HSE06+D3(BJ) gives 1T-NbTe₂ (+0.75% uniaxial strain along [11-20]) (remark: without LO-TO splitting) a maximum zone-center phonon frequency (no LO-TO splitting) of 282 cm-1. Experimentally, unstrained NbTe2 (monoclinic distorted 1T, C2/m) has a highest zone-centre phonon of 254.1 cm⁻¹ (Raman spectroscopy).

r2SCAN meta-GGA predicts that Ag2PbSnS2Se2 in C2 (remark: without LO-TO splitting) has a maximum zone-center phonon frequency (no LO-TO splitting) of 333 cm-1.

r2SCAN meta-GGA predicts that K₂Na₂SnO₄ in No. 12 (remark: without LO-TO splitting) has a maximum zone-center phonon frequency (no LO-TO splitting) of 526 cm-1.

GGA-PBEsol predicts that GaIn₄P₂As₃ in No. 119 (remark: without LO-TO splitting) has a maximum zone-center phonon frequency (no LO-TO splitting) of 319 cm-1.